Calculated properties

Sc2YN3 [P-3m1] | GGA-PBEsol | V/N: 12.2 Å^3/atom
BaPbNb₂O₆ [I4/mmm] | LDA | density of states within about 0.4 eV of the Fermi energy: 0.301 states/eV per atom
alpha-GeSe [Pnma], -3% uniaxial strain along [001] | LDA (remark: doubtful: the gap is so narrow that the bands may be crossed or inverted) | calculated E_g^dir: 0.382 eV; vs measured: unstrained GeSe (orthorhombic layered, Pnma): smallest direct gap = 1.21 eV (300 K, photoreflectance)
ordered Ge₀.₅Si₂.₅N₄ [R3̄m], +1.5% biaxial strain in (0001), no Poisson relaxation | GGA-PBEsol (remark: without LO-TO splitting) | highest Γ-point phonon frequency: 887 cm⁻¹
In₂GaAlSbAs₃ [Cm] | GGA-PBEsol | calculated band gap: 0.00 eV
B₂NP [R3m] | PET-OMat-S (machine-learned potential) | V/N: 8.8 Å^3/atom
Ga2B2N3As [Pmm2], at 8 GPa | LDA | electron effective mass m*: 0.41 m_e
cuprous chromite [C2/m], +2.4% [001] uniaxial strain | r²SCAN | magnetic moment: 0.00 μB/atom
TiWNi₄ [C2/m] | GGA-PBE | minimum first-shell coordination distance d_min of W: 2.576 Å | longest center-to-vertex distance in the W coordination polyhedron: 2.749 Å
Ag₂CdSnO₄ [P4mm] | optB88-vdW (remark: doubtful: it includes the strain energy of another functional's geometry) | formation energy per atom: -0.61 eV per atom
HfMo₂Cr [P2/m] | GGA-PBEsol | lattice constant a: 2.829 Å | lattice parameter b: 4.320 Å | c-axis length: 5.135 Å | calculated density: 11.37 g cm⁻³ | average distance from each atom to its closest neighbor: 2.648 Å | lattice parameter β (conventional cell): 100.5 degrees
PbSnI₄ [R3̄m], +0.5% (0001) biaxial strain | rev-vdW-DF2 | electron effective mass m*: 0.33 m_e
AuPdPtSn [F-43m] | MACE-MPA-0 (machine-learned potential) | V/N: 17.6 Å^3/atom
PbSiAs₂ [R3m] | GGA-PBE | V/N: 29.1 Å^3/atom
Fe₅Co₃PtNi [Amm2] | GGA-PBE (remark: doubtful: it includes the strain energy of another functional's geometry) | formation energy per atom: -0.02 eV per atom
MoTe2, sheet, +2.4% biaxial strain in its plane | GGA-PBE (remark: without LO-TO splitting) | highest Γ-point phonon frequency: 281 cm⁻¹
ordered GeS₀.₅Se₀.₅, atomically thin sheet | GGA-PBE | lowest zone-center optical phonon frequency (negative if imaginary): 77.93 cm⁻¹
Ga2BAs3 [P3m1], +1% biaxial strain in the (0001) plane | GGA-PBE | V/N: 20.9 Å^3/atom
MnCoSn₄ [I422] | r²SCAN (remark: not the ground state; doubtful) | V/N: 19.6 Å^3/atom
Cs₂CdSe₂O₆ [R3̄m] | GGA-PBE | electron effective mass m*: 0.64 m_e
W₃AlC₂ [P6₃/mmc], +2.25% biaxial strain in (0001), no Poisson relaxation | GGA-PBE | calculated band gap: 0.00 eV
Li₂TaNbO₆ [R3], -1% (0001) biaxial strain | GGA-PBEsol | lattice constant a: 5.086 Å | c-axis length: 13.88 Å | calculated density: 6.147 g cm⁻³ | average distance from each atom to its closest neighbor: 1.924 Å | minimum first-shell coordination distance d_min of Li: 2.008 Å | longest center-to-vertex distance in the Li coordination polyhedron: 2.260 Å
MnFeNi₆ [P4/mmm] | optB86b-vdW | density of states within about 0.2 eV of the Fermi energy: 0.796 states/eV per atom | spin polarization near the Fermi level: -29.49 % | largest single-site spin moment (m_max): 3.214 Bohr magnetons
selenium [Pm3̄m], 1 GPa | LDA (remark: doubtful: it includes the strain energy of another functional's geometry) | enthalpy relative to the C2/m phase: -13.21 meV per atom
BaAlSi [P6̄m2], -1% (0001) biaxial strain | r2SCAN+D3(BJ) | density of states within about 0.2 eV of the Fermi energy: 0.460 states/eV per atom | mean Fermi velocity ⟨v_F⟩: 4.963 10⁵ m/s | strain energy: 2.555 meV per atom | half-trace of the in-plane stress tensor (compression negative): -1.542 GPa
ordered Ge₀.₅Si₀.₅O₂ [Fmmm], 12 GPa | r²SCAN (remark: doubtful) | orientationally averaged effective hole mass (harmonic average): 1.920 m_e
HfZrTi2Si8 [Amm2], +1% biaxial strain in the (001) plane | SCAN | density of states within about 0.4 eV of the Fermi energy: 0.256 states/eV per atom
CdHgS2 [P3m1], +2% uniaxial strain along [11-20], other dimensions held | GGA-PBEsol | average distance from each atom to its closest neighbor: 2.551 Å | minimum first-shell coordination distance d_min of S: 2.545 Å | longest center-to-vertex distance in the S coordination polyhedron: 2.569 Å
SrCdCr₄O₈ [Immm] | PBE+U | formation energy per atom: -2.16 eV per atom
CoPtNi₆ [P4/mmm] | r²SCAN (remark: doubtful: it includes the strain energy of another functional's geometry) | formation energy per atom: -0.04 eV per atom
ordered Ta₀.₄Nb₀.₆N [C2/m], 4 GPa | GGA-PBEsol | V/N: 10.4 Å^3/atom
NbSi4C5 [R3m] | GFN1-xTB (tight binding) | density of states within about 0.2 eV of the Fermi energy: 0.436 states/eV per atom